crystal	symmetry	system	theory	remark	result	lab value
rhombohedral Sr3Lu4O9	R3, #146	-	GGA-PBEsol	-	hole mass (harmonic mean over directions) 1.204 m_e; shear modulus (Hill average) 55.65 GPa; Young's modulus (Hill average) 145.5 GPa; elastic constant C11 216.7 GPa; elastic constant C12 102.7 GPa; elastic constant C13 63.40 GPa	-
perovskite KMgF3	Pm-3m, #221	-	r²SCAN	-	lattice constant a 3.981 Å; density 3.169 g/cm³; mean distance to the nearest neighbour 2.155 Å; mean distance from Mg to its 6 nearest neighbours 1.990 Å	a = 3.978 Å, density = 3.15 g/cm³ (perovskite)
SrCa5Te6	C2/m	-	HSE	-	theoretical band gap 2.4 eV	-
In4AsSb3	P3m1	-	LDA	-	lowest optical phonon at the zone centre (negative if imaginary) 28.45 cm⁻¹	-
A15 V3Pd	Pm-3n, #223	-	GGA-PBEsol	-	density of states within about 0.2 eV of the Fermi level 1.609 states/eV per atom	-
monoclinic PdSe2	P21/c, #14	P = 3 GPa	GGA-PBEsol	-	longest distance from Se to its first shell of neighbours 2.504 Å; change in volume -5.469 %	-
Cd2Sn2As2BiSb	C2	-	PET-MAD-S 1.6 (machine-learned potential)	-	transverse speed of sound in a polycrystal 1.784 km/s; elastic Debye temperature 186.9 K	-
CuAu-I ordered InGaAs2	P-4m2	-	r²SCAN	-	lowest optical phonon at the zone centre (negative if imaginary) 64.89 cm⁻¹; mean lattice thermal conductivity at 300 K 21.58 W/(m K); lattice thermal conductivity across the c axis at 300 K 22.02 W/(m K); lattice thermal conductivity along the c axis at 300 K 20.71 W/(m K); mean lattice thermal conductivity at 300 K with a single isotope of each element 21.71 W/(m K)	In0.5Ga0.5As (alloy, F-43m): thermal conductivity = 0.05 W/(cm K) (polycrystal, lattice part, minimum of the alloy series)
tetragonal Ag2InBS4	I-4, #82	+1% biaxial strain parallel to (001)	r²SCAN	-	energy relative to the unstrained cell 0.810 meV/atom; mean in-plane stress, positive in tension 0.636 GPa	-
tetragonal CaAg2S2	I4/mmm, #139	-	HSE	-	theoretical band gap 1.4 eV	-
tetragonal NaK2Br3	I4/mmm, #139	in the NaK2Cl3 lattice	DD-r2SCANH	-	theoretical band gap 7.7 eV	-
PbSi3	C2/m	-	r2SCAN+SOC	doubtful: it includes the strain energy of another functional's geometry	formation energy 0.3 eV/atom	-